First-principles data

* triclinic Sb3As5O12 (P1, no. 1): PBE+D3(BJ) mean atomic volume 16 Å3/atom
* cubic PtRu3 (Pm-3m, no. 221): GGA-PBE mean atomic volume 14 Å3/atom
* cubic AgNa (Fd-3m, no. 227): SevenNet-l3i5 (machine-learned potential) mean atomic volume 22 Å3/atom
* marcasite-type RuAs2 (Pnnm): GGA-PBE mean atomic volume 17 Å3/atom; vs experiment: volume = 16.61 Å³/atom (diffraction)
* tetragonal Zr3GeO8 (I-42m, no. 121), (001) biaxial strain, ε = -1.6%: rigid-ion Morse (force field) mean atomic volume 11 Å3/atom; vs experiment: unstrained Zr3GeO8 (I-42m): volume = 10.91 Å³/atom (diffraction)
* rhombohedral GaIn2As2P5 (R3m, no. 160): r²SCAN mean atomic volume 23 Å3/atom
* rhombohedral Ti2CaPbO6 (R3m, no. 160), (0001) biaxial strain, ε = -1%: PET-MAD-S 1.6 (machine-learned potential) mean atomic volume 12 Å3/atom
* orthorhombic AlSc2N3 (Immm, no. 71), (001) biaxial strain, ε = +1%: PET-OMat-S (machine-learned potential) mean atomic volume 11 Å3/atom
* L10 CuNi (P4/mmm, no. 123): r²SCAN mean atomic volume 11 Å3/atom
* rhombohedral InBNSb (R3m, no. 160): GGA-PBE mean atomic volume 18 Å3/atom
* orthorhombic Ga4Sb3Bi (Amm2, no. 38): GGA-PBE mean atomic volume 31 Å3/atom
* ScPb2TaO6 (Pmm2): r²SCAN mean atomic volume 14 Å3/atom
* tetragonal Cd2SSe (P4/nmm, no. 129): LDA mean atomic volume 21 Å3/atom
* hexagonal ZnMgSe2 (P6_3mc, no. 186), (0001) biaxial strain, ε = +3.6%: PBE+D3 mean atomic volume 25 Å3/atom
* hexagonal Rh5B4 (P6_3/mmc, no. 194), (10-10) biaxial strain, ε = +1.2%: GGA-PBEsol mean atomic volume 11 Å3/atom; vs experiment: unstrained Rh5B4 (P63/mmc): volume = 10.72 Å³/atom (diffraction)
* rhombohedral CuAgCl2 (R-3m, no. 166), at 16 GPa: GFN1-xTB (tight binding) mean atomic volume 16 Å3/atom
* 3C-carborundum, (001) biaxial strain, ε = +4.5%: PET-OMat-S (machine-learned potential) mean atomic volume 11 Å3/atom; vs experiment: unstrained SiC (F-43m): volume = 10.35 Å³/atom (diffraction)
* trigonal Al2GaAs2Sb (P3m1, no. 156): GGA-PBE mean atomic volume 26 Å3/atom
* orthorhombic barium diiodide, +1.5% uniaxial strain parallel to [100]: GGA-PBE mean atomic volume 44 Å3/atom; vs experiment: unstrained BaI2 (Pnma): volume = 42.18 Å³/atom (diffraction)
* AsAl3B4N8 (Pmm2): PBE+D3(BJ) mean atomic volume 11 Å3/atom
* rhombohedral NiCo2Fe2 (R3m, no. 160): r²SCAN mean atomic volume 11 Å3/atom
* hexagonal zinc(II) sulfide: PBEsol+U mean atomic volume 18 Å3/atom; vs experiment: volume = 19.81 Å³/atom (diffraction)
* monoclinic Pd4ZrCaP4 (C2/m, no. 12), (100) biaxial strain, ε = +0.5%: GGA-PBE mean atomic volume 16 Å3/atom
* Sb2S3 (R-3m): PBE+D3(BJ) mean atomic volume 24 Å3/atom; vs experiment: Sb2S3 (Pnma): volume = 24.33 Å³/atom (225 K, diffraction)